Simulation summary

With vdW-DF3-opt2, we obtain for HgSeTe4Zn4 (space group Cm) (+0.75% (001) biaxial strain) a calculated band gap of 0.28 eV.
Calculations on BaAlP2O8 (space group P-3m1) with DFT (LDA) yield a lowest optical phonon at the zone centre (negative if imaginary) of -25.15 cm⁻¹.
Calculations on F6MnTi (space group Fm-3m) (+2% axial strain in the [111] direction) with PBEsol+U yield a volume of 15.5 Å³ per atom.
Calculations on Br3ClKPdTl (space group Pm) with SCAN+rVV10 yield a calculated band gap of 1.35 eV.
Calculations on NbS4Te2W2 (space group Cm) with rVV10 yield a lowest optical phonon at the zone centre (negative if imaginary) of 74.60 cm⁻¹.
Calculations on Zr2Co2Sn (space group Cmmm) with MACE-MPA-0 (machine-learned potential) yield a lowest optical phonon at the zone centre (negative if imaginary) of 75.82 cm⁻¹.
Experiment gives RbScO2 (P63/mmc) at ambient pressure a volume of 14.63 Å³/atom (diffraction). With r2SCAN+D3(BJ), we obtain for RbScO2 (space group I-42d) (at 3 GPa) a volume of 17.6 Å³ per atom.
Calculations on Al2GeMgN4 (space group I-4) with AM05 yield a mean electron effective mass of 0.25 electron masses.
With hybrid DFT (HSE06), we obtain for BeCdMg4Te6 (space group Cm) a calculated band gap of 2.99 eV.
Calculations on AgRu5W2 (space group Amm2) with SOGGA yield a density of states within about 0.2 eV of the Fermi level of 0.808 states/eV per atom.
With M05, we obtain for Br4ClILa2 (space group Amm2) ([010]–[100] shear strain: +3.6%) a calculated band gap of 4.35 eV.
With TASK, we obtain for CdIn2O4 (space group P-42m) a calculated band gap of 2.17 eV.
With DFT (r2SCAN), we obtain for Au2Br4Cl2Hf (space group C2/m) (constrained to the Tl2HfCl2Br4 lattice) a calculated band gap of 1.41 eV.
Calculations on N3VZr2 (space group Immm) with DFT-PBEsol yield a lowest optical phonon at the zone centre (negative if imaginary) of 105.2 cm⁻¹.
With DFT (LDA), we obtain for Cd4Se2SnTe3 (space group R3m) (remark: doubtful: it includes the strain energy of another functional's geometry) a formation energy of -0.32 eV per atom.
Calculations on La6N2SSe3 (space group C2) with HSEsol yield a density of states within about 0.4 eV of the Fermi level of 0.333 states/eV per atom.